GGA-PBEsol gives BeHg3Te3S in R3m a volume of 29 Å³/atom.

GGA-PBEsol predicts that Mn$_2$Ga$_3$ in P$\bar{3}$m1, trigonal (spin polarization neglected) has a volume of 14 Å³/atom.

GGA-PBEsol predicts that Zn$_4$S$_2$SeTe in P3m1, trigonal has a volume of 22 Å³/atom.

MACE-MPA-0+D3(BJ) (machine-learned potential) gives CaHgPH in R$\bar{3}$m, rhombohedral a volume of 18 Å³/atom.

GGA-PBEsol gives CaCuOTe in P4/nmm, tetragonal a volume of 22 Å³/atom.

r²SCAN predicts that Ru$_2$As$_3$P in Pm, monoclinic ((001) plane strained biaxially by -1.2%) has a volume of 16 Å³/atom.

DFT-LDA predicts that VSnO2 in R-3m has a volume of 13 Å³/atom.

GGA-PBEsol gives AgC2N3 in Pnma (at 4 GPa) a volume of 12 Å³/atom. In experiments on AgC2N3 (Pnma) at ambient pressure, the volume is 14.53 Å³/atom (diffraction).